We ran PET-MAD-S 1.6 (machine-learned potential) on HfN₃NbZr in Imm2 (+2% uniaxial strain along [100]) and found that its energy relative to the unstrained cell is 3.304 meV/atom and its uniaxial stress, positive in tension is 4.632 GPa.
When Al₂LaLuO₆ in R32 (-2.4% biaxial strain in the (0001) plane) is calculated with r2SCAN meta-GGA, the electron effective mass is 1.26 electron masses.
When Ag₂GeMgS₄ in Aem2 is calculated with DFT (PBEsol) (remark: doubtful), the hole mass (harmonic mean over directions) is 0.786 m_e.
When Pt2NiCuAl12 in P3m1 (at 20 GPa) is calculated with DFT (PBEsol), the density of states within about 0.4 eV of the Fermi level is 0.288 states/eV per atom.
We ran vdW-DF-cx on LaO₇ScSi₂ in C2 (on the lattice of LaLuSi2O7) (remark: doubtful) and found that its hole mass (harmonic mean over directions) is 2.132 m_e.
When BaO₉Sn₃Sr₂ in P4/mmm is calculated with vdW-DF-cx, the electron effective mass is 0.17 electron masses.
When FeW₃ in R3̄m is calculated with DFT-LDA, the magnetic moment is 0.49 μB per atom.
We ran vdW-DF-cx on Co₆Ir in Cmcm (remark: doubtful: it includes the strain energy of another functional's geometry) and found that its formation energy is 0.29 eV per atom.
When ordered AlP₀.₅As₀.₅ in P3m1 (+3.6% shear strain between [0001] and [1-100]) is calculated with PBEsol+D3(BJ)-ATM, the calculated band gap is 1.45 eV.
We ran DFT-LDA on GeHgN₂ in P6̄m2 (remark: doubtful: it includes the strain energy of another functional's geometry) and found that its formation energy is 1.04 eV per atom.
We ran MACE-MPA-0 (machine-learned potential) on AgAl₂Cu in Pmm2 (+4.5% uniaxial strain along [001], other dimensions held) and found that its energy relative to the unstrained cell is 9.915 meV/atom and its uniaxial stress, positive in tension is 4.048 GPa.
We ran LAK on Ge₄Ni₄Pd₃Si in I4mm (+2% biaxial strain in the (001) plane, other dimensions held) and found that its density of states within about 0.4 eV of the Fermi level is 0.404 states/eV per atom.
In experiments on unstrained GeO2 (P42/mnm), the electronic permittivity is 4.4 (along c). In experiments on unstrained GeO2 (crystalline, 6-coordinated Ge, P42/mnm), the refractive index is 2.016 (at 589 nm, mean over crystal directions if anisotropic). When tetragonal germanium dioxide (-2.4% uniaxial strain along [001]) is calculated with DFT (PBEsol), the lowest optical phonon at the zone centre (negative if imaginary) is 142.7 cm⁻¹, the mean electronic relative permittivity is 4.293 and the long-wavelength refractive index (mean over directions) is 2.072.
We ran DFT (PBEsol) on ordered Zr₀.₄Ti₀.₆N in C2/m (+3% uniaxial strain along [001], other dimensions held) and found that its density of states within about 0.2 eV of the Fermi level is 0.412 states/eV per atom, its energy relative to the unstrained cell is 12.75 meV/atom and its uniaxial stress, positive in tension is 13.09 GPa.
We ran DFT (PBE) on BeCo₂O₃ in Imm2 and found that its largest spin moment on one atom is 2.207 μB.
When Cd4S3Se in Pm is calculated with DFT (PBEsol) (remark: without LO-TO splitting), the highest zone-center phonon is 289 cm⁻¹.
When GeO₆Si₂ in C222 (+2.4% biaxial strain in the (001) plane, other dimensions held) is calculated with HSE06@PBE, the calculated band gap is 6.22 eV.
We ran HSE06@PBE on a 2D slab of In₆S₂Se₃Te (+1.2% biaxial strain in its plane) (remark: doubtful) and found that its electron affinity is 4.35 eV.
As measured, TiO2 (rutile, P42/mnm) at ambient pressure has a = 4.593, c = 2.961 Å and a density of 4.25 g/cm³. We ran DFT (PBEsol) on rutile TiO2 in P42/mnm (at 6 GPa) and found that its lattice constant a is 4.548 Å, its lattice constant c is 2.928 Å, its density is 4.379 g/cm³, its mean distance to the nearest neighbour is 1.934 Å and its mean distance from the Ti site to its 6 nearest neighbours is 1.940 Å.
When BaAg2TiSe4 in I222 (-1% biaxial strain in the (010) plane) is calculated with PET-MAD-S 1.6 (machine-learned potential), the volume is 27.0 Å³ per atom.
We ran r2SCAN meta-GGA on ordered CsCl₀.₅Br₀.₅ in R3̄m and found that its lowest optical phonon at the zone centre (negative if imaginary) is 47.71 cm⁻¹ and its mean electronic relative permittivity is 2.389.
We ran DFT (PBE) on GeHfS₄ in Cmmm (at 1 GPa) and found that its lattice constant a is 8.290 Å, its lattice constant b is 8.500 Å, its lattice constant c is 3.603 Å, its density is 4.962 g/cm³, its mean distance to the nearest neighbour is 2.436 Å and its mean distance from the Ge site to its 6 nearest neighbours is 2.438 Å.
We ran DFT (PBE) on Ca₂FeO₆Sb in P2₁/m (+3% biaxial strain in the (100) plane) (remark: not the ground state) and found that its longest distance from Sb to its first shell of neighbours is 2.084 Å and its strain normal to the (100) plane is -2.411 %.
When GaAl2P2As in Imm2 is calculated with r2SCAN meta-GGA, the calculated band gap is 1.77 eV.